Calculated properties

compound	symmetry	system	functional	result	expt.
Au2AgSn	P-6m2, hexagonal	-	GGA-PBEsol	volume per atom 21.1 Å3/atom	-
rock-salt CdTe	Fm-3m	-	RPBE	volume per atom 29.5 Å3/atom	CdTe (F-43m): volume = 34.01 Å³/atom (diffraction)
hexagonal Li3P	P63/mmc, hexagonal	-	r²SCAN+rVV10	volume per atom 14.5 Å3/atom	volume = 14.63 Å³/atom (167 K, diffraction)
Ti2Ga	P63/mmc, hexagonal	(0001)-plane biaxial strain: -1.5%	PBE+SOC	computed bandgap energy 0.00 eV	-
rock salt CsBr	Fm-3m, cubic	-	r²SCAN+D3(BJ)	computed bandgap energy 5.04 eV	CsBr (Pm-3m): band gap = 7.3 eV
TiSiN	I41md, tetragonal	-	GGA-PBEsol	calculated density 4.516 g/cm³; average nearest-neighbor distance 1.947 Å; lattice parameter a 4.164 Å; unit-cell parameter c 7.631 Å; mean bond length between the Si site and its 3 nearest neighbours 2.014 Å	-
Hf2TiC2N	P3m1, trigonal	-	DFT-LDA	DOS near E_F (about ±0.2 eV) 0.216 states/eV per atom	-
L12 ScGa3	Pm-3m, cubic	(111)-plane biaxial strain: -2.25%	GGA-PBE	min. optical phonon freq. at Γ (imag. as negative) 126.7 cm-1	-